DFT results

crystal, symmetry, case, theory, remark, calculated bandgap [eV], experiment
orthorhombic ordered Ba0.5Ca0.5TiO3, Amm2, lattice fixed to that of BaSrTi2O6, DFT (PBE), -, 2.06, -
monoclinic LaLuO3 (lanthanum lutetium oxide), P21/m, -, rSCAN, -, 4.35, "LaLuO3 (perovskite, Pnma): optical gap 5.6 eV"
orthorhombic IrSbSe, Pca21, lattice fixed to that of IrSbS, HSEsol, -, 1.44, -
zinc blende AlP, -, "ε_biax = +2.4% in the (110) plane, all other strains zero", GW (G0W0 from PBE), -, 2.28, "unstrained AlP (zincblende, F-43m): band gap 2.43 eV (300 K, indirect)"
rock salt BaS, Fm-3m, -, GW (G0W0 from PBE), -, 3.41, "band gap 3.81 eV (an indirect gap, at an unstated temperature)"
tetragonal ZrAl3, -, at 15 gigapascals, DFT (PBEsol), -, 0.00, "ZrAl3 (tetragonal, I4/mmm) at ambient pressure: band gap 0 eV (a metal, no gap)"
hexagonal LiCuS (lithium copper sulfide), P63/mmc, -, hybrid DFT (HSE06), -, 1.76, "LiCuS (phase not stated): optical gap 2.0 eV (indirect transition assumed, sputtered film, optical transmission and reflection)"
tetragonal Sr2NbTiO6 (strontium niobium titanium oxide), P4/mmm, -1% uniaxial strain parallel to [001], r2SCAN+SOC, -, 0.00, -
Sc2GaAlO6, Cm, +1.5% uniaxial strain along [100], B3LYP, "doubtful: the k-points may have missed a band edge, or a crossing of bands", 4.94, -
fluorite CdF2, Fm-3m, -, HSE06@PBE, -, 5.26, "band gap 7.8 eV (an indirect gap, at an unstated temperature)"
α-CsPbI3, -, at 0.5 gigapascals, r2SCAN+SOC, -, 0.18, -
Ga2AlN3, P3m1, +1.2% biaxial strain in the (10-10) plane, DFT-LDA, -, 2.09, "Ga2AlN3 (alloy, P63mc): band gap 4.09 eV (film, photoluminescence peak)"
rhombohedral ordered InSe0.5S0.5, R3m, -, WC, -, 0.36, -
h-BN, -, +1% uniaxial strain parallel to [11-20], GW (G0W0 from PBE), -, 5.07, "unstrained BN (hexagonal, P63/mmc): band gap 5.96 eV (indirect)"
monoclinic NbTi3Si3Ge, Pm, "uniaxial ε_[100] = +2%, ε⊥ = 0", DFT (PBEsol), -, 0.00, -
rhombohedral MoSTe, R3m, at 2 gigapascals, GW (G0W0 from PBEsol), -, 0.50, -
trigonal ordered AlSe0.5S0.5, P-3m1, ordered P3m1 structure with 0% unlike-atom pairs, PBE+D3(BJ), -, 1.22, -
monoclinic SbBr3, C2/m, -, DFT-LDA, -, 2.00, -
MgHfTa2O8, C2, +1% uniaxial strain along [001], HSE06@PBE, -, 5.71, -
tetragonal ordered PbHf0.5Ti0.5O3, I4mm, +1% biaxial strain parallel to (100), RPBE, -, 2.29, -
trigonal InPO4, P3121, [1-100]–[11-20] shear strain: +4.5%, HSE06@PBE, -, 4.97, "unstrained InPO4 (orthorhombic, Cmcm): band gap 4.5 eV"
orthorhombic Ti2N2O, Cmc21, -, GW (G0W0 from PBE), -, 3.41, -
rutile GeO2, P42/mnm, +6.75% shear strain between [100] and [001], DFT (PBE), -, 1.64, "unstrained GeO2 (rutile, P42/mnm): band gap 4.6 eV (single crystal, spectroscopic ellipsometry)"
tetragonal ordered PbZr0.5Ti0.5O3, P4mm, -, PBE0, -, 4.50, -